Calculated properties

Q: What does PBEsol give for InGa2P3 in P3m1, No. 156 ((0001)-plane biaxial strain: -1.5%)?
A: The hole eff. mass (directional harmonic avg.) is 0.212 m_e.

Q: What does CHGNet 0.3.0 (machine-learned potential) give for Cd3S2Te in P3m1, No. 156 ((0001)-plane biaxial strain: -2%)?
A: The volume per atom is 28.7 Å³/atom.

Q: What does PBEsol+U give for Pb2TiSnO6 in P4/mmm?
A: The m_e* is 0.30 m_e.

Q: What does GLLB-SC give for an isolated sheet of SbNbC2 (uniaxially strained in-plane by +2.4%, normal to a shortest lattice vector, remaining dimensions unchanged)?
A: The m_e* is 0.28 m_e.

Q: What does PBE+D3(BJ) give for CuSnO2 in Pm?
A: The enthalpy of formation is -0.89 eV atom⁻¹.

When unstrained NdS (Fm-3m) is measured, the volume is 23.33 Å³/atom (diffraction).
Task: estimate the r2SCAN result for neodymium monosulfide in Fm-3m, No. 225 ((001)-plane biaxial strain: +2%) (remark: doubtful: the cells may be in different spin or electronic states, so their differences needn't come from the stated change).
Answer: volume per atom 25.1 Å³/atom

Experiment gives SnSSe (alloy, P-3m1) a band gap of 1.59 eV (nanostructure, diffuse reflectance).
Q: What does PBE+D3(BJ) give for SnSSe in P63mc (on the lattice of ReSSe)?
A: The calculated band gap is 0.00 eV.

Q: What does PBE give for PtHfSi in F-43m, No. 216 ((110)-plane biaxial strain: -1%)?
A: The strain-induced change in total energy is 3.351 meV per atom and the mean in-plane normal stress in the tension-positive convention is -2.853 GPa.

Q: What does PBE give for AlGa2InAs4 in Cm, No. 8?
A: The volume per atom is 25.1 Å³/atom.

Q: What does CHGNet 0.3.0+D3(BJ) (machine-learned potential) give for Bi2TeI in R-3m (+1.5% biaxial strain in the (0001) plane)?
A: The strain-induced change in total energy is 0.726 meV per atom and the mean in-plane normal stress in the tension-positive convention is 0.238 GPa.

In the lab, YTaO4 (C2/c) at ambient pressure shows a band gap of 5.0 eV (transmittance).
Task: estimate the GW (G0W0 from PBE) result for yttrium tantalate in P-4m2, No. 115 (external pressure of 8 GPa).
Answer: calculated lowest direct bandgap 4.113 eV

Task: estimate the PET-MAD-S 1.6 (machine-learned potential) result for Sn2Ge3Si3 in Cm, No. 8.
Answer: enthalpy of formation 0.09 eV atom⁻¹